First-principles data

Rh2Si in Pnma, orthorhombic
functional: BEEF-vdW
lattice constant a: 5.528 Å
lattice constant b: 3.966 Å
lattice constant c: 7.423 Å
experimental value: a = 5.41, b = 3.93, c = 7.38 Å (X-ray diffraction, on the paper's own axes)

InF3 in R-3c, rhombohedral
functional: rev-vdW-DF2
lattice constant a: 5.250 Å
lattice constant c: 14.737 Å
experimental value: a = 5.41, c = 14.377 Å (diffraction)

hexagonal LuMnO3 in P63cm, hexagonal
functional: PBE+U
lattice constant a: 6.113 Å
lattice constant c: 11.477 Å
experimental value: a = 6.042, c = 11.37 Å (hexagonal, LuMnO3 type, 298 K, cooled from 1100 °C, X-ray diffraction)

hexagonal GaN
functional: AM05
lattice constant a: 3.186 Å
lattice constant c: 5.188 Å
experimental value: a = 3.19, c = 5.18 Å (hexagonal)

δ-NbN
functional: r²SCAN+rVV10
lattice constant a: 4.403 Å
experimental value: a = 4.388 Å (fcc)

Li2MoO3(TeO3) in P21/c
functional: vdW-DF3-opt2
lattice constant a: 5.358 Å
lattice constant b: 13.056 Å
lattice constant c: 8.421 Å
cell angle β: 124.92 degrees

YPtSb in F-43m
functional: PBE0
lattice constant a: 6.563 Å
experimental value: a = 6.532 Å (powder)

AlB2-type ErSi2
functional: r²SCAN0
lattice constant a: 4.039 Å
lattice constant c: 3.890 Å
experimental value: a = 3.799, c = 4.09 Å (hexagonal, AlB2 type, Si-deficient, also given as ErSi1.7)

Na2Te in Fm-3m
functional: optB86b-vdW
lattice constant a: 7.278 Å
experimental value: a = 7.329 Å (antifluorite)

ScNi2 in Fd-3m, cubic
functional: vdW-DF-cx
lattice constant a: 6.827 Å
experimental value: a = 6.926 Å (C15 Cu2Mg type)

K2EuGeSe5 in P21/c, monoclinic
functional: BEEF-vdW
lattice constant a: 12.052 Å
lattice constant b: 10.216 Å
lattice constant c: 9.061 Å
cell angle β: 90.52 degrees

filled skutterudite PrRu4P12
functional: r2SCAN meta-GGA
lattice constant a: 8.076 Å
experimental value: a = 8.042 Å (filled skutterudite, 300 K, synchrotron diffraction)

pseudobrookite-type MgTi2O5
functional: vdW-DF2
lattice constant a: 3.781 Å
lattice constant b: 9.934 Å
lattice constant c: 10.267 Å
experimental value: a = 3.739, b = 9.719, c = 10.016 Å (powder XRD, on the paper's own axes)

Heusler Mn2VAl
functional: revPBE
lattice constant a: 5.849 Å
experimental value: a = 5.874 Å (L21, 298 K)

3R-CuFeO2
functional: revPBE+D3
lattice constant a: 3.020 Å
lattice constant c: 17.250 Å
experimental value: a = 3.034, c = 17.169 Å (powder, X-ray diffraction)

alpha-Mn2O3 in Pbca, orthorhombic
functional: GGA-PBEsol
lattice constant a: 9.299 Å
lattice constant b: 9.319 Å
lattice constant c: 9.242 Å
experimental value: a = 9.405, b = 9.423, c = 9.416 Å (diffraction, on the paper's own axes)

Cs2NaBiCl6 in Fm-3m
functional: revTPSS
lattice constant a: 10.981 Å
experimental value: a = 10.839 Å (cubic double perovskite, single crystal, 300 K, X-ray diffraction)

CeCo3B2 in P6/mmm, hexagonal
functional: optB88-vdW
lattice constant a: 5.045 Å
lattice constant c: 3.019 Å
experimental value: a = 5.058 Å (298 K)

NaInTe2 in I4/mcm, tetragonal
functional: RPBE
lattice constant a: 8.615 Å
lattice constant c: 7.396 Å
experimental value: a = 8.33, c = 7.27 Å

Heusler Ni2TiGa in Fm-3m
functional: r²SCAN+D4
lattice constant a: 5.816 Å
experimental value: a = 5.88 Å (diffraction)

Laves phase CsBi2 in Fd-3m
functional: rVV10
lattice constant a: 9.835 Å
experimental value: a = 9.76 Å (C15 Cu2Mg type)

USi3 in Pm-3m, cubic
functional: BLYP
lattice constant a: 4.128 Å
experimental value: a = 4.035 Å (X-ray diffraction)

monoclinic GaTe in C2/m
functional: HSEsol
lattice constant a: 17.604 Å
lattice constant b: 4.059 Å
lattice constant c: 10.525 Å
cell angle β: 105.48 degrees
experimental value: a = 17.404, b = 4.077, c = 10.456 Å (on the paper's own axes)

AlB2-type HoB2
functional: revTPSS
lattice constant a: 3.262 Å
lattice constant c: 3.802 Å
experimental value: a = 3.273 Å (AlB2 type)